PN2F5 (P1), at 1.5 GPa by HSE06+D3(BJ) => V/N 14.4 Å³ per atom
MnGaSi (I4/mmm) by optB86b-vdW => V/N 13.4 Å³ per atom
Mo₆IrCu (Pm-3) by MACE-MPA-0 (machine-learned potential) => V/N 15.2 Å³ per atom
L12 YPd3 (Pm-3m) by LDA => V/N 16.2 Å³ per atom; vs observed: volume 16.83 Å³/atom (diffraction)
Ca₂La₄CoNi₃ (Cm) by r2SCAN+SOC => V/N 26.5 Å³ per atom
Zr₂O (Pnnm) by SCAN+rVV10 => V/N 15.7 Å³ per atom
ZrPd₂Sn (P6₃/mmc) by r2SCAN+rVV10 => V/N 18.4 Å³ per atom
Rb2TeO3 (P321), -0.75% biaxial strain in the (0001) plane by PBEsol => V/N 22.4 Å³ per atom; vs observed: unstrained Rb2TeO3 (C2/m): volume 22.73 Å³/atom (diffraction)
Y3Cd2Ag (P4/mmm) by WC => V/N 24.3 Å³ per atom
FeNi₂Te₄ (C2/m) by N12 => V/N 18.8 Å³ per atom
KNa3Cu2As2 (Pm) by PET-OMat-S (machine-learned potential) => V/N 23.2 Å³ per atom
NaLiAu₂Pb₂Te₄ (P2), -3% uniaxial strain along [100] by HSE06 => V/N 31.0 Å³ per atom
TaIrGe (F-43m), +1.6% biaxial strain in the (110) plane by r2SCAN => V/N 18.2 Å³ per atom
BaYZn₄ (C2/m) by PET-OMat-S (machine-learned potential) => V/N 24.2 Å³ per atom
HfVTi₂N₄ (I4/mmm) by PBEsol (remark: not the ground state; doubtful) => V/N 9.7 Å³ per atom
tungsten mononitride (WN) (P-62m) by r2SCAN => V/N 10.9 Å³ per atom; vs observed: WN (P-6m2): volume 10.23 Å³/atom (diffraction)
Pb₄S₂SeTe (P4mm), +1.5% uniaxial strain along [100] by MS-PBEl => V/N 30.2 Å³ per atom
AgMgAlTe₃ (Cm) by r2SCAN => V/N 31.8 Å³ per atom
ZrTa₃Ga₂ (Fmm2) by HISS => V/N 17.4 Å³ per atom
fluorite-type chromium dioxide (Fm-3m) by r2SCAN => V/N 8.5 Å³ per atom; vs observed: CrO2 (P42/mnm): volume 9.50 Å³/atom (diffraction)
L21 HfPd₂In by PET-OMat-S (machine-learned potential) => V/N 17.9 Å³ per atom
Al6NP5 (P3m1) by GFN1-xTB (tight binding) => V/N 20.1 Å³ per atom
Zn₂Hg₂SeTe₃ (P3m1), -0.8% biaxial strain in the (10-10) plane by HISS => V/N 29.8 Å³ per atom
In₃SbS₃ (Cm) by PET-OMAD-S (machine-learned potential) => V/N 30.7 Å³ per atom